DFT results

[PET-OMAD-S (machine-learned potential)] As7Ga5In2 in I-4m2 (remark: without LO-TO splitting): highest Γ-point phonon frequency = 261 1/cm
[PET-OMat-S (machine-learned potential)] ordered CdS0.2Te0.8 in I-4, +1.12% shear strain between [001] and [110] (remark: without LO-TO splitting): highest Γ-point phonon frequency = 235 1/cm
[PET-OMat-S+D3(BJ) (machine-learned potential)] C2F6O3 in P-1, at 3 GPa (remark: without LO-TO splitting): highest Γ-point phonon frequency = 1242 1/cm
[MACE-MPA-0 (machine-learned potential)] ordered Ge0.5Si2.5C in Amm2 (remark: doubtful: it relaxed to a cell whose proportions differ from the given one's by over 8%; without LO-TO splitting): highest Γ-point phonon frequency = 576 1/cm
[PBEsol] Co4CuTa in F-43m (remark: without LO-TO splitting): highest Γ-point phonon frequency = 432 1/cm
[r2SCAN] CaF6HgMg in Imm2 (remark: without LO-TO splitting): highest Γ-point phonon frequency = 414 1/cm
[r2SCAN] zinc-blende BeSe, -0.5% biaxial strain in the (001) plane (remark: without LO-TO splitting): highest Γ-point phonon frequency = 501 1/cm [lab value: BeSe (F-43m): highest zone-centre phonon 501 cm⁻¹ (film, Raman scattering)]
[PBEsol] ordered Al1.5Ga0.5O3 in Pc, +2% uniaxial strain along [010] (remark: without LO-TO splitting): highest Γ-point phonon frequency = 741 1/cm